[PBEsol] ZrPtSi [F-43m]: lowest zone-center optical phonon frequency (negative if imaginary) = 216.9 cm-1
[PBE] ZnWO3 [C2/m]: ⟨d⟩ from the W site to its 6 NNs = 2.069 Å
[SevenNet-0+D3(BJ) (machine-learned potential)] GeZrO4 [R-3m] (remark: without LO-TO splitting): highest phonon wavenumber at q = 0 (without LO–TO splitting) = 628 cm-1; vs lab value: GeZrO4 (I41/a): highest zone-centre phonon 802 cm⁻¹ (powder, Raman spectroscopy)
[PBE] Zr4Al2CN [P-31m] (remark: doubtful: it includes the strain energy of another functional's geometry): E_form = -0.9 eV per atom
[LDA] Cd6Se5Te [Cm], ε_biax = -1.6% in the (100) plane: lattice parameter a = 22.76 Å, unit-cell edge length b = 4.241 Å, c-axis lattice parameter = 6.927 Å, density = 5.945 g/cm3, average nearest-neighbor distance = 2.609 Å, shortest Te nearest-neighbour distance = 2.731 Å
[PBEsol] CdHgZnSe3 [Imm2], -0.75% uniaxial strain parallel to [100]: longest Cd–neighbour distance in the first coordination sphere = 2.622 Å, mean transverse normal strain = 0.252 %
[GLLB-SC] HfZrTi2O8 [C222], +1.5% biaxial strain in the (001) plane: theoretical smallest valence-to-conduction band gap at the same k-point = 4.453 eV
[rev-vdW-DF2] MgSn5O6 [P4mm], ε_biax = +1.5% in the (001) plane: volume per atom = 18 Å³/atom
[LDA] SnGe4Si7 [Cm], +1.5% uniaxial strain parallel to [010]: harmonic mean of the directional hole effective masses = 0.151 m₀
[GW (G0W0@LDA)] ordered Ga0.5Al0.5N [P3m1]: theoretical smallest valence-to-conduction band gap at the same k-point = 4.124 eV
[HSE06] Mo2S3Se, sheet: theoretical smallest valence-to-conduction band gap at the same k-point = 2.148 eV
[PBE+U] SrCo3O4 [P1]: volume per atom = 12 Å³/atom
[B3LYP] cubic diamond (C): theoretical smallest valence-to-conduction band gap at the same k-point = 7.508 eV; vs lab value: smallest direct gap 7.3 eV (diamond, Γ25'v to Γ15c)
[PET-OMAD-S (machine-learned potential)] RbCuTiN2 [P-4m2]: volume per atom = 16 Å³/atom
[PBE] zinc blende CdTe [F-43m], -1% uniaxial strain parallel to [001]: volume per atom = 36 Å³/atom; vs lab value: unstrained CdTe (F-43m): volume 34.01 Å³/atom (diffraction)
[PBEsol] ordered Hf0.25Ti0.75O2 [C222] (remark: doubtful): harmonic mean of the directional hole effective masses = 2.462 m₀